First-principles data

compound; space group; system; measured; functional; V/N [Å³/atom]
LiCuS4; P21/c; -; -; DFT-r2SCAN; 16.9
MoTe4Br; P-1; -; -; r2SCAN+rVV10; 30.5
MoSe; P63/m; -; -; r2SCAN+rVV10; 22.8
BiInTeSe2; P63mc; treated as non-magnetic; -; HSE06+D3; 27.3
BiBr2F; Immm; -; -; vdW-DF-cx; 30.2
RbVCl3F3; P1; treated as non-magnetic; -; r2SCAN+rVV10; 21.0
K3Nb3O6(BO3)2; P-62m; -; volume = 13.29 Å³/atom (diffraction); r2SCAN+rVV10; 13.1
RaAgO2; Cmcm; -; -; r2SCAN+rVV10; 19.0
Tb2Pd6P; Fm-3m; -; -; DFT-r2SCAN; 17.5
Pa3In4; P4/mbm; -; -; DFT-r2SCAN; 26.1
Re2C; P63/mmc; -; -; DFT-r2SCAN; 11.5
Ge2ClF3; P-3m1; -; -; r2SCAN+rVV10; 17.4
Na2AlBS4; I-4; -; -; r2SCAN+rVV10; 19.2
Mg2Au2InGa; P-4m2; -; -; DFT-r2SCAN; 21.1
Rb2MgCdI6; Fm-3m; -; -; r2SCAN+rVV10; 39.9
TlIF6; R-3; -; -; r2SCAN+rVV10; 16.1